First-principles data

rev-vdW-DF2 predicts that Sn1 Te1 [Pnma] (+3.6% [010]/[001] shear strain) has a D(E) averaged from about 0.2 eV below to about 0.2 eV above EF of 0.027 states/eV per atom, a strain energy of 5.034 meV/atom and a stress in shear of 1.395 GPa. r2SCAN meta-GGA predicts that Al3 As7 Ga3 In1 [R3m] (using the InGa3Al3P7 cell parameters) has a GH of 43.80 GPa, a Hill-averaged Young's modulus of 116.2 GPa, an elastic constant C11 of 179.8 GPa, an elastic constant C12 of 81.55 GPa and an elastic constant C13 of 72.31 GPa. r2SCAN meta-GGA predicts that Ca3Ga3Si2SbO14 [P321] has a mean atomic volume of 12.4 A^3/atom. rVV10 gives C2H5N3O3 [Cc] (at 4 GPa) a calculated band-gap energy of 2.97 eV. MACE-MPA-0 (machine-learned potential) gives Y4AsSb3 [Cmmm] a frequency of the lowest Γ-point optical mode (negative values denote imaginary frequencies) of 64.50 cm^-1. r²SCAN+rVV10 gives Mo2 O8 Ta1 V1 [P3m1] an electron spin polarization in an energy window around EF of -46.35 % and a maximum atom-resolved spin moment of 0.920 Bohr magnetons. PET-OMat-S (machine-learned potential) predicts that In8As3Sb5 [C222] (-1.6% uniaxial strain along [100]) has a mean atomic volume of 26.0 A^3/atom. DFT-LDA predicts that Ru1 Se4 [C2/m] has a formation energy of -0.16 eV per atom. GGA-PBEsol gives F6 Hg1 Ni1 [R-3] a CBM effective mass of 2.98 m0. PET-OMat-S (machine-learned potential) gives Al3 B2 In2 Sb7 [R3m] a mean atomic volume of 28.3 A^3/atom. r2SCAN meta-GGA predicts that Ge1 Hf1 Ta1 [P4/nmm] (external pressure of 7.5 GPa) has a mean atomic volume of 17.5 A^3/atom. SevenNet-l3i5 (machine-learned potential) gives Ca2 Ir1 O4 [I4/mmm] a B0 of 153 GPa. Experiment gives CdTe (P63mc) a band gap of 1.47 eV (film, UV-Vis absorption). vdW-DF3-opt2 gives wurtzite CdTe [P63mc] (+2.4% [11-20]/[1-100] shear strain) a calculated minimum direct band gap of 0.492 eV. Experiment gives Si1 V3 (cubic, Pm-3n) a density of 5.74 g/cm³. r2SCAN meta-GGA gives Si1 V3 [I-42m] a mass density of 5.697 g/cm3, a mean distance to the closest neighbouring atom of 2.384 angstrom, an a-axis length of 9.344 angstrom, a c-axis length of 4.832 angstrom and an average distance from the V site to the atoms in its nearest-neighbour shell of 2.694 angstrom. HSE06 hybrid DFT gives In2Ga2P3As [R3m] a calculated band-gap energy of 1.27 eV. GGA-PBEsol gives In1 Sb1 Se3 [Cc] a CBM effective mass of 0.53 m0.